Calculated properties

[r2SCAN] NaGdTiO4 (Pbcm): shear modulus = 53 GPa, Young's modulus = 139 GPa
[r²SCAN+rVV10] AgCuZnSiTe4 (I-4): bulk modulus = 55 GPa
[HSE06] Ac3BiO7 (Cmcm): theoretical band gap = 2.58 eV
[PBE0] ZrGeO4 (I41/a): theoretical least direct gap = 6.74 eV, theoretical band gap with spin-orbit coupling = 6.58 eV, density = 6.07 g/cm³, energy above competing phases = -16 meV/atom
[r²SCAN+rVV10] CuIn5S8 (F-43m), (310) surface: surface energy = 0.62 J/m²
[HSE06] monoclinic SrNb2O6: theoretical least direct gap = 4.53 eV, theoretical band gap with spin-orbit coupling = 4.53 eV; vs observed: band gap = 4.18 eV (powder, UV-vis diffuse reflectance absorption edge)
[r²SCAN+rVV10] CdVO3 (Pnma) (remark: the magnetic order is undecided): largest atomic moment = 0.71 μB, magnetisation = 0.18 T, lead of parallel spins over the best other order = 1 meV per magnetic atom; vs observed: net moment = 0.2 μB/atom (roughly, at 2 K, by SQUID magnetometry, on a polycrystal)
[AMSET without the carriers' screening of phonons (r²SCAN's bands fitted to HSE06's, without spin-orbit coupling)] Sr2Bi2Te5 (P-3m1), temperature: 600, bands: hse06, carriers: electrons, doping: 19: mobility of electrons at 600 K by AMSET = 36 cm²/(V s), mobility of electrons at 600 K by AMSET along the second-best axis = 48 cm²/(V s), share of polar phonons in the pure crystal's scattering of electrons at 600 K = 98 %, rate at which polar phonons scatter electrons in the pure crystal at 600 K = 149.9 per ps, mobility with 10¹⁹ electrons per cm³ at 600 K by AMSET = 31 cm²/(V s), conductivity with 10¹⁹ electrons per cm³ at 600 K by AMSET = 49 S/cm
[r2SCAN] MnCoGe (Pnma): shear modulus = 65 GPa, Young's modulus = 170 GPa
[r²SCAN, from the optical spectrum] Fe2Co3Si (Cmmm): plasma energy of the free electrons = 5.27 eV
[AMSET without the carriers' screening of phonons (r²SCAN's bands fitted to HSE06's, with spin-orbit coupling)] spinel ZnIn2O4 (Fd-3m): share of polar phonons in the pure crystal's scattering of electrons at 900 K = 99 %, ratio of the best axis's peak power factor with electrons at 900 K by AMSET to the worst axis's at that doping = 1.0, peak power factor with electrons at 900 K by AMSET along the best axis = 3.1 μW/(cm K²), conductivity with 10¹⁹ electrons per cm³ at 900 K by AMSET = 36 S/cm, mobility with 10¹⁹ electrons per cm³ at 900 K by AMSET = 23 cm²/(V s)
[r2SCAN] NbMo4 (C2/m), (010) surface: work function = 4.48 eV
[r²SCAN+rVV10] orthorhombic CaHfO3 (Pnma), (001) slab: surface energy = 1.62 J/m²
[perturbation theory (r²SCAN)] In2SiTe (I-42d), temperature: 600, bands: hse06, carriers: electrons, doping: 19: electronic permittivity, as AMSET was given it = 11.8
[HSE06] Cu6ZnFe2Sn3S12 (I-4), temperature: 300 (remark: without scattering by spins, k-mesh untested): lattice thermal conductivity in its best direction at 300 K by the Boltzmann equation in HSE06 = 7.19 W/(m K), mean lattice thermal conductivity with one isotope of each element at 300 K by the Boltzmann equation in HSE06 = 7.00 W/(m K), lattice thermal conductivity along a at 300 K by the Boltzmann equation in HSE06 = 7.19 W/(m K), lattice thermal conductivity along b at 300 K by the Boltzmann equation in HSE06 = 7.19 W/(m K), lattice thermal conductivity along c at 300 K by the Boltzmann equation in HSE06 = 6.48 W/(m K)
[r2SCAN] LiSc4Al3 (Im-3m): volume = 19.6 Å³ per atom
[optB86b-vdW] ScInS3 (Cmc21): formation energy = -1.28 eV per atom
[r²SCAN+rVV10] AgMg2InSe4 (Pmn21), temperature: 300: lattice thermal conductivity in its best direction at 300 K by the Boltzmann equation in r2SCAN = 1.94 W/(m K), mean lattice thermal conductivity with one isotope of each element at 300 K by the Boltzmann equation in r2SCAN = 1.74 W/(m K), share of the heat-carrying phonons' scattering that is by four-phonon collisions at 300 K by the Boltzmann equation in r2SCAN = 26.0 %, free path beyond which half of the heat is carried at 300 K by the Boltzmann equation in r2SCAN = 55.2 nm, lattice thermal conductivity along a at 300 K by the Boltzmann equation in r2SCAN = 1.75 W/(m K), lattice thermal conductivity along b at 300 K by the Boltzmann equation in r2SCAN = 1.48 W/(m K)
[r2SCAN] Sc4Pd3Cu (P4/mmm): phonon-limited resistivity at 300 K = 16.2 μΩ cm
[r2SCAN] V3BO6 (Pnma), (111) slab: surface energy = 1.62 J/m²
[an independent-particle absorption spectrum (r²SCAN, shifted to HSE06's gap)] HgTeO3 (P-1), gap: HSE06, wavelength: 589, thickness: 500: theoretical height of the onset of absorption above the band gap = 0.29 eV, refractive index at 589 nm = 2.21, birefringence at 589 nm = 0.048
[r²SCAN+rVV10] Ti2VMo2 (R-3m): ratio of the second-greatest to the greatest of the three principal plasma energies = 0.95, share of sunlight that a flat surface absorbs = 35 %, transmittance of daylight through a film 10 nm thick = 16 %, plasmonic quality −ε1/ε2 at 633 nm = 0.04, reflectance at 633 nm = 59 %, contrast of the reflectance between polarisations at 633 nm = 3 points
[r2SCAN] TaFeB (P-62m): bulk modulus = 263 GPa
[HSE06] CuAl3As2Te2 (P-4m2): magnetic moment = 0.00 μB per atom
[r2SCAN] CaMg3Si4O12 (C2): formation energy = -3.12 eV per atom
[G0W0 with spin-orbit coupling] Zn2OS (I-42d): theoretical band gap = 2.85 eV; vs observed: ZnO0.5S0.5 (alloy): band gap = 2.6 eV (film)
[derived from AMSET without the carriers' screening of phonons (r²SCAN's bands fitted to HSE06's, with spin-orbit coupling), and from the phonons' Boltzmann equation (r²SCAN+rVV10)] chalcopyrite ZnSnAs2 (I-42d): peak figure of merit with holes at 600 K for the lattice scaled from 300 K = 0.241
[Boltzmann equation in r²SCAN, with Cl's mass set to 111.2] Ca2NCl (R-3m), temperature: 300, grain: 20, mass of: Cl, mass: 111.2: mean lattice thermal conductivity at 300 K by the Boltzmann equation in r2SCAN, with one element's mass changed = 5.27 W/(m K), lattice thermal conductivity in its best direction at 300 K by the Boltzmann equation in r2SCAN, with one element's mass changed = 6.08 W/(m K), lattice thermal conductivity in its worst direction at 300 K by the Boltzmann equation in r2SCAN, with one element's mass changed = 3.65 W/(m K), ratio of the best direction's lattice thermal conductivity to the worst's at 300 K by the Boltzmann equation in r2SCAN, with one element's mass changed = 1.67, mean lattice thermal conductivity with one isotope of each element at 300 K by the Boltzmann equation in r2SCAN, with one element's mass changed = 5.37 W/(m K), mean width of the phonons, as a share of their frequency, at 300 K by the Boltzmann equation in r2SCAN, with one element's mass changed = 2.40 %
[r²SCAN's bands fitted to HSE06's (with spin-orbit coupling)] Zn2SnGeP4 (I-4): band gap of the bands used, in HSE06 with spin-orbit coupling = 1.89 eV
[r2SCAN] Fe5GaGe2 (I4/mmm): largest atomic moment = 2.80 μB, magnetisation = 1.52 T, size of the spin polarisation at Fermi level = 40 %, lead of parallel spins over the best other order = 64 meV per magnetic atom
[Boltzmann transport with scattering in proportion to the density of states (r²SCAN's bands fitted to HSE06's, with spin-orbit coupling)] InTe (P63/mmc), temperature: 600, bands: hse06, doping: 19: Seebeck coefficient with 10¹⁹ electrons per cm³ at 600 K, with scattering in proportion to the density of states = -274 μV/K, Seebeck coefficient with 10¹⁹ holes per cm³ at 600 K, with scattering in proportion to the density of states = 208 μV/K
[r2SCAN] Mg3Ag5 (Cmmm): density = 7.19 g/cm³, energy above competing phases = 17 meV/atom, cohesive energy = 2.59 eV/atom, states at Fermi level = 0.29 per eV per atom